Simulation summary

* RhSmO3 [P2_1/m]: r2SCAN+rVV10 volume per atom 12 Å3/atom; vs experiment: RhSmO3 (Pnma): volume = 11.81 Å³/atom (294 K, diffraction)
* Fr5SbTe4 [Cm]: r2SCAN+D4 volume per atom 68 Å3/atom
* ZrHfSe [P4/nmm]: DFT (r2SCAN) volume per atom 21 Å3/atom
* W4Zr3Hf3N6S8Br4F2 [P3]: DFT (r2SCAN) volume per atom 19 Å3/atom
* GaAg4Pt4 [R-3m]: revTPSS volume per atom 16 Å3/atom
* TlIO7Se [P2_1]: r2SCAN+rVV10 volume per atom 15 Å3/atom
* Co2TiSi [Fm-3m]: DFT (r2SCAN) volume per atom 12 Å3/atom
* Al7Pd16Nb6 [Fm-3m]: DFT (LDA) volume per atom 15 Å3/atom